Simulation summary

L21 MnPd2Sn by r²SCAN → lattice constant a 6.391 Å; vs experiment: a = 6.38 Å (L21, 298 K)
InGa6P3Sb4 (Cm) by r²SCAN → lattice constant a 7.228 Å, lattice constant b 4.173 Å, lattice constant c 24.14 Å
MoAs (P3m1), P substituting for As, 1 in 18 by r²SCAN → lattice constant a 3.343 Å, lattice constant c 3.317 Å, mean distance from the doped site to its 6 nearest neighbours 2.490 Å, change in volume per atom -0.591 %
Hf3MoN4 (C2/m) by r²SCAN → lattice constant a 5.518 Å, lattice constant b 3.172 Å, lattice constant c 10.37 Å, density 12.78 g/cm³, mean distance to the nearest neighbour 2.219 Å, mean distance from Hf to its 6 nearest neighbours 2.236 Å
YCo2Si2 (I4/mmm) by r²SCAN → lattice constant a 3.853 Å, lattice constant c 9.718 Å, density 6.053 g/cm³, mean distance to the nearest neighbour 2.404 Å, shortest distance between two atoms 2.254 Å; vs experiment: a = 3.888, c = 9.734 Å (powder, X-ray diffraction)
orthorhombic dinickel silicide by r²SCAN → lattice constant a 4.938 Å, lattice constant b 3.702 Å, lattice constant c 7.003 Å; vs experiment: a = 5.007 Å (powder XRD at room temperature, on the paper's own axes)
MgIn7 (Fm-3m), Cd at the Mg position, substitution level 1/4 by r²SCAN → lattice constant a 9.332 Å, mean distance from the doped site to its 12 nearest neighbours 3.318 Å, change in volume per atom 0.438 %
alpha-PbO2-type germanium dioxide (Pbcn), Ru at the Ge position, substitution level 1/8 by r²SCAN → lattice constant a 4.324 Å, lattice constant b 5.352 Å, lattice constant c 4.838 Å, mean distance from the doped site to its 6 nearest neighbours 1.969 Å, change in volume per atom 2.224 %
Fr2Ag2HfSe4 (C2) by r²SCAN → lattice constant a 6.368 Å, lattice constant b 14.69 Å, lattice constant c 6.351 Å
Ba8BO15 (Cm) by r²SCAN → lattice constant a 10.98 Å, lattice constant b 10.97 Å, lattice constant c 8.730 Å
ScCuSe2 (P2/m) by PBEsol → lattice constant a 6.233 Å, lattice constant b 3.863 Å, lattice constant c 6.648 Å, β of the conventional cell 90.93 °
PtCu2Al2 (P3m1) by r²SCAN → lattice constant a 4.066 Å, lattice constant c 5.120 Å